crystal & symmetry & case & measured & method & remark & result \\
\hline
CoVO$_{4}$ & Cmmm, #65 & - & - & SevenNet-0 (machine-learned potential) & - & shear modulus (Hill average) 25.90 GPa; Young's modulus (Hill average) 71.95 GPa \\
Mn$_{2}$AlSb & P2$_{1}$, #4 & - & - & MACE-MPA-0 (machine-learned potential) & - & shear modulus (Hill average) 50.00 GPa; Young's modulus (Hill average) 125.5 GPa \\
antiperovskite La$_{3}$InN & - & - & - & PET-OMat-S (machine-learned potential) & - & shear modulus (Hill average) 40.56 GPa; Young's modulus (Hill average) 100.5 GPa; elastic constant C11 121.6 GPa; elastic constant C12 35.22 GPa; elastic constant C44 38.89 GPa; Poisson's ratio (Hill average) 0.238 \\
SnGeSi$_{4}$ & C222, #21 & - & - & PET-MAD-S 1.6 (machine-learned potential) & - & shear modulus (Hill average) 44.01 GPa; Young's modulus (Hill average) 110.3 GPa; highest zone-centre vibration of the computed cell 462.2 cm⁻¹; energy relative to the Imm2 order 0.594 meV/atom; Poisson's ratio (Hill average) 0.254; Vickers hardness (empirical estimate) 6.645 GPa \\
Sr$_{2}$NbTiO$_{6}$ & P4/mmm, #123 & - & - & SevenNet-l3i5 (machine-learned potential) & - & shear modulus (Hill average) 81.05 GPa; Young's modulus (Hill average) 208.6 GPa; elastic constant C11 308.7 GPa; elastic constant C12 95.05 GPa; elastic constant C13 91.60 GPa; elastic constant C33 294.0 GPa \\
RuCoNi$_{2}$ & R$\bar{3}$m, #166 & - & - & PET-OMat-S (machine-learned potential) & - & shear modulus (Hill average) 103.7 GPa; Young's modulus (Hill average) 268.0 GPa; elastic constant C11 387.8 GPa; elastic constant C12 159.0 GPa; elastic constant C13 116.0 GPa; elastic constant C33 382.4 GPa \\
magnesium silicon nitride & P3m1, #156 & - & MgSiN2 (Pna21): shear modulus = 113 GPa (powder), Young's modulus = 281 GPa (ceramic) & DFT-LDA & - & shear modulus (Hill average) 88.86 GPa; Young's modulus (Hill average) 225.4 GPa; elastic constant C11 310.0 GPa; elastic constant C12 111.3 GPa; elastic constant C13 69.23 GPa \\
gallium arsenide & P6$_{3}$/mmc, #194 & - & GaAs (F-43m): shear modulus = 47 GPa (polycrystal, 298 K), Young's modulus = 116 GPa & PET-OMat-S (machine-learned potential) & - & shear modulus (Hill average) 11.59 GPa; Young's modulus (Hill average) 33.04 GPa; energy relative to the zinc blende structure 332.2 meV/atom \\
magnesium tin nitride & P3m1, #156 & - & - & PET-OMat-S (machine-learned potential) & - & shear modulus (Hill average) 59.48 GPa; Young's modulus (Hill average) 151.4 GPa; elastic constant C11 207.8 GPa; elastic constant C12 81.37 GPa; elastic constant C13 57.63 GPa; elastic constant C33 194.0 GPa \\
zinc-blende gallium phosphide & - & - & shear modulus = 56.5 GPa, Young's modulus = 139 GPa (polycrystal, 298 K), C11 = 140.5 GPa (quoted from Yogurtcu et al. 1981), C12 = 62.5 GPa (cubic, single crystal), C44 = 70.47 GPa (zincblende, single crystal, 300 K, n-type, 1-8e16 cm-3), Poisson's ratio = 0.31 (single crystal) & GFN1-xTB (tight binding) & - & shear modulus (Hill average) 39.49 GPa; Young's modulus (Hill average) 99.42 GPa; elastic constant C11 105.5 GPa; elastic constant C12 50.24 GPa; elastic constant C44 50.15 GPa; Poisson's ratio (Hill average) 0.259 \\
rock-salt indium nitride & - & - & - & DFT (PBEsol) & - & shear modulus (Hill average) 102.9 GPa; Young's modulus (Hill average) 256.1 GPa; elastic constant C11 279.2 GPa; elastic constant C12 111.2 GPa; elastic constant C44 117.8 GPa; Poisson's ratio (Hill average) 0.245 \\
TiNbCSi & R3m, #160 & - & - & SevenNet-l3i5 (machine-learned potential) & - & shear modulus (Hill average) 68.79 GPa; Young's modulus (Hill average) 180.1 GPa; elastic constant C11 238.3 GPa; elastic constant C12 89.09 GPa; elastic constant C13 127.6 GPa; elastic constant C33 257.5 GPa \\
half-Heusler ScNiBi & - & - & - & DFT-LDA & - & shear modulus (Hill average) 65.09 GPa; Young's modulus (Hill average) 165.1 GPa; elastic constant C11 211.9 GPa; elastic constant C12 72.38 GPa; elastic constant C44 62.15 GPa \\
LiAgPbN$_{2}$ & P$\bar{4}$m2, #115 & - & - & DFT (PBE) & - & shear modulus (Hill average) 26.58 GPa; Young's modulus (Hill average) 70.65 GPa; elastic constant C11 120.3 GPa; elastic constant C12 73.01 GPa; elastic constant C13 41.43 GPa; elastic constant C33 88.08 GPa \\
NbWMoC$_{3}$ & P$\bar{6}$m2, #187 & P$\bar{6}$m2 ordering, 14% unlike pairs & - & PET-OMat-S (machine-learned potential) & - & shear modulus (Hill average) 202.8 GPa; Young's modulus (Hill average) 504.5 GPa; highest zone-centre vibration of the computed cell 719.4 cm⁻¹; energy relative to the P3m1 order 3.845 meV/atom \\
ordered In$_{0.4}$Ga$_{0.6}$Sb & R3m, #160 & - & - & PET-MAD-S 1.6 (machine-learned potential) & - & shear modulus (Hill average) 24.94 GPa; Young's modulus (Hill average) 63.14 GPa; elastic constant C11 81.79 GPa; elastic constant C12 27.12 GPa; elastic constant C13 23.82 GPa; elastic constant C33 91.95 GPa \\
rock-salt lead telluride & Fm$\bar{3}$m, #225 & - & shear modulus = 21.1 GPa (300 K, from measured sound speeds, ultrasonic pulse-echo), Young's modulus = 54.1 GPa (300 K, from measured sound speeds, ultrasonic pulse-echo), C11 = 107.2 GPa (altaite, 298 K), C12 = 7 GPa (single crystal, 300 K), C44 = 13.43 GPa (rock salt, 300 K), Poisson's ratio = 0.26 & PET-OMat-S (machine-learned potential) & - & shear modulus (Hill average) 17.64 GPa; Young's modulus (Hill average) 45.69 GPa; elastic constant C11 89.98 GPa; elastic constant C12 10.73 GPa; elastic constant C44 9.54 GPa; Poisson's ratio (Hill average) 0.295 \\
Hg$_{2}$Zn$_{3}$S$_{4}$Se & R3m, #160 & - & - & Stillinger-Weber (force field) & - & shear modulus (Hill average) 26.80 GPa; Young's modulus (Hill average) 72.32 GPa; elastic constant C11 116.2 GPa; elastic constant C12 61.38 GPa; elastic constant C13 59.52 GPa; elastic constant C33 126.0 GPa \\
L12 Ag$_{3}$Mg & - & - & - & PET-OMat-S (machine-learned potential) & - & shear modulus (Hill average) 25.99 GPa; Young's modulus (Hill average) 69.88 GPa; elastic constant C11 94.33 GPa; elastic constant C12 64.99 GPa; elastic constant C44 38.11 GPa; Poisson's ratio (Hill average) 0.344 \\
AgIn2Sn2 & I4/mmm & - & - & PET-OMAD-S (machine-learned potential) & - & shear modulus (Hill average) 10.25 GPa; Young's modulus (Hill average) 28.82 GPa; elastic constant C11 67.89 GPa; elastic constant C12 42.64 GPa; elastic constant C13 45.48 GPa; elastic constant C33 57.00 GPa \\
LiOH & P4/nmm & - & - & PBE+D3(BJ) & - & shear modulus (Hill average) 12.61 GPa; Young's modulus (Hill average) 32.59 GPa; energy relative to the Cmcm structure -57.65 meV/atom \\
Cu$_{6}$ZnGe & P$\bar{6}$m2, #187 & - & - & PET-OMAD-S (machine-learned potential) & - & shear modulus (Hill average) 45.21 GPa; Young's modulus (Hill average) 121.9 GPa; elastic constant C11 191.3 GPa; elastic constant C12 116.5 GPa; elastic constant C13 90.70 GPa; elastic constant C33 228.5 GPa \\
Ag$_{3}$Al$_{4}$ & I4/mmm, #139 & - & - & PET-OMAD-S (machine-learned potential) & - & shear modulus (Hill average) 33.37 GPa; Young's modulus (Hill average) 89.61 GPa; elastic constant C11 143.9 GPa; elastic constant C12 62.27 GPa; elastic constant C13 76.53 GPa; elastic constant C33 135.5 GPa \\
Tl$_{3}$AsO$_{3}$ & R3m, #160 & - & - & SevenNet-l3i5 (machine-learned potential) & doubtful: the cell is unstable against strain in DFT & shear modulus (Hill average) 3.73 GPa; Young's modulus (Hill average) 10.28 GPa; elastic constant C11 24.10 GPa; elastic constant C12 16.71 GPa; elastic constant C13 8.02 GPa; elastic constant C33 17.45 GPa \\
ordered Sc$_{0.5}$In$_{0.5}$N & Cm, #8 & - & - & PET-OMAD-S (machine-learned potential) & - & shear modulus (Hill average) 109.2 GPa; Young's modulus (Hill average) 272.7 GPa \\
YSc$_{2}$GaN$_{4}$ & I4/mmm, #139 & lattice parameters set to YSc$_{2}$InN$_{4}$ values & - & SevenNet-l3i5 (machine-learned potential) & - & shear modulus (Hill average) 89.81 GPa; Young's modulus (Hill average) 223.4 GPa; elastic constant C11 241.8 GPa; elastic constant C12 82.02 GPa; elastic constant C13 107.8 GPa; elastic constant C33 231.3 GPa \\
ordered SnS₀.₂₅Se₀.₂₅Te₀.₅ & C2/m, #12 & - & - & SevenNet-0 (machine-learned potential) & - & shear modulus (Hill average) 19.28 GPa; Young's modulus (Hill average) 49.67 GPa \\
Ge4SeSTe2 & P2/m & - & - & MACE-MPA-0 (machine-learned potential) & - & shear modulus (Hill average) 32.60 GPa; Young's modulus (Hill average) 81.96 GPa; Poisson's ratio (Hill average) 0.257; longitudinal speed of sound in a polycrystal 4.200 km/s; transverse speed of sound in a polycrystal 2.402 km/s; elastic Debye temperature 275.0 K \\
Co$_{2}$Ni$_{3}$Cu$_{2}$ & Cm, #8 & - & - & PET-OMat-S (machine-learned potential) & - & shear modulus (Hill average) 79.52 GPa; Young's modulus (Hill average) 207.9 GPa; Poisson's ratio (Hill average) 0.307; longitudinal speed of sound in a polycrystal 5.627 km/s; transverse speed of sound in a polycrystal 2.968 km/s; elastic Debye temperature 443.4 K \\
ordered Hg$_{0.5}$Cd$_{0.5}$S & P3m1, #156 & - & - & DFT (PBEsol) & - & shear modulus (Hill average) 16.47 GPa; Young's modulus (Hill average) 45.31 GPa; elastic constant C11 84.71 GPa; elastic constant C12 52.94 GPa; elastic constant C13 44.39 GPa \\
ordered In$_{0.75}$Al$_{0.25}$N & Pm, #6 & - & - & GFN1-xTB (tight binding) & - & shear modulus (Hill average) 31.94 GPa; Young's modulus (Hill average) 84.63 GPa; Poisson's ratio (Hill average) 0.325; Vickers hardness (empirical estimate) 4.824 GPa; longitudinal speed of sound in a polycrystal 4.717 km/s; transverse speed of sound in a polycrystal 2.403 km/s \\
InAlPSb & R3m, #160 & at 3 gigapascals & - & r2SCAN meta-GGA & - & shear modulus (Hill average) 32.83 GPa; Young's modulus (Hill average) 85.69 GPa; elastic constant C11 124.9 GPa; elastic constant C12 51.00 GPa; elastic constant C13 43.53 GPa \\